DFT results

| Formula | Space group | System | Functional | Remark | Result | lab value |
|---|---|---|---|---|---|---|
| FePd₈ | I4/mmm, #139 | - | DFT (r2SCAN) | - | elongation of the equilibrium crystal shape 1.04; flatness of the equilibrium crystal shape 1; surface area fraction of the dominant form on the equilibrium crystal shape 56 %; weighted surface energy of the Wulff shape 1.646 J m⁻²; formation energy E_f of 5 nm NPs 0.089 eV per atom; equilibrium crystal shape (ECS) sphericity Ψ 0.94 | - |
| KBaVO4 | Pnma | - | DFT (r2SCAN) | - | D_calc 4.07 g/cm3; energy above the lowest-energy combination of other phases -33 meV/atom; energy of cohesion 5.57 eV per atom | - |
| HoInS₂ | R3̄m, #166 | - | r²SCAN+rVV10 | - | D_calc 5.73 g/cm3; energy above the lowest-energy combination of other phases 65 meV/atom | - |
| chalcopyrite AuInTe₂ | - | - | hybrid DFT (HSE06) | - | computed minimum direct band gap 0.05 eV | - |
| K₂U₇O₂₂ | Pbam, #55 | - | DFT (r2SCAN) | the magnetic order is undecided | magnetization M 0.00 μ_B/atom | - |
| BaBiO3 | Pm-3m | (110) surface | DFT (r2SCAN) | - | vacuum work function 4.55 eV | - |
| Cd7BeIn16Br32 | C2/m | - | HSEsol | - | ΔH_f -0.80 eV per atom | - |
| ScTe₃ | Cmcm, #63 | - | r²SCAN+D4 | - | volume per atom 28.1 Å^3/atom | - |
| HfZrO(011) surface | P2₁/c, #14 | - | the study of adsorption in HSE06+D4 (starting from r²SCAN's structures) | - | adsorption energy ΔE_H calculated with HSE06+D4 -0.92 eV | - |
| Rb3LaSb2O6 | P-3m1 | - | hybrid DFT (HSE06) | - | computed minimum direct band gap 4.32 eV | - |
| Ca₃MoO₆(112̄0) surface | R3̄, #148 | - | r²SCAN+rVV10 | may be polar | E_surf 1.96 J m⁻² | - |
| SrPr₄Sn₁₅ | P4/mmm, #123 | sulfur at an interstitial site | DFT (r2SCAN) | with one Sn atom pushed out of its site | ΔV_rel(S_i) 54.7 Å^3 | - |
| NaCl-type BaPo | - | - | DD-RSH-CAM | - | computed electronic band gap from the dielectric-dependent range-separated hybrid DD-RSH-CAM 2.44 eV | - |
| RbBaTaS₄ | Pnma, #62 | - | DFT (r2SCAN) | - | magnetization M 0.00 μ_B/atom | - |
| MoSeS | P3̄m1, #164 | - | HSE06+D3 | - | computed band gap E_g 1.01 eV | MoSeS (Janus 1H monolayer, P3m1): optical gap 1.75 eV (monolayer, 77 K, photoluminescence) |
| Sc₄N₂S₃ | C2/m, #12 | - | DFT (r2SCAN) | - | volume per atom 17.4 Å^3/atom | - |
| ZrReP | Pnma | - | DFT (r2SCAN) | - | elastic shear modulus 115 GPa; elastic modulus 295 GPa | - |
| BaCaZr₂O₆ | I4mm, #107 | - | hybrid DFT (HSE06) | - | computed minimum direct band gap 4.87 eV | - |
| KLaW₂O₈ | C2/m, #12 | - | r²SCAN+rVV10 | - | CB to CB+1 separation ΔE at the CBM k-point 0.18 eV; smallest separation ΔE_min to the next band for near-edge hole states 0.05 eV; minimum eigenvalue of the hole effective-mass tensor 2.73 mₑ; hole effective mass in the heaviest direction 31.81 mₑ; splitting between the spin-up and spin-down valence band maxima 0.00 eV; energy separation to the next band at the valence band maximum 0.21 eV | - |
| Sr2BN2I | P21/m | - | an estimate of Ce³⁺'s light (PBEsol ΔSCF and a learned potential's force constants) | - | estimated Ce³⁺ Stokes shift 0.31 eV; estimated spectral width of each of the two luminescence bands of trivalent cerium at 300 K 233 meV | - |
| LaRh₆Ge₃Si | P6̄m2, #187 | - | DFT (r2SCAN) | - | volume per atom 15.5 Å^3/atom | - |
| VZn₆ | Fm3̄m, #225 | - | r²SCAN+rVV10 | - | ΔH_f 0.00 eV per atom | - |
| GeSiO4 | Cmmm | - | DFT (r2SCAN) | - | magnetization M 0.00 μ_B/atom | - |
| La₃GaO₆ | Cmc2₁, #36 | - | DFT (r2SCAN) | without LO-TO splitting | highest phonon wavenumber at q = 0 (without LO–TO splitting) 636 cm-1 | - |